In experiments on unstrained AuGa2 (Fm-3m), the resistivity is 12.9 μΩ cm (293 K, quoted from Jan and Pearson).
Task: estimate the r2SCAN meta-GGA result for AuGa$_2$ [Fm$\bar{3}$m, no. 225] (-1.5% (001) biaxial strain).
Answer: electrical resistivity at 300 K 10.0 μΩ-cm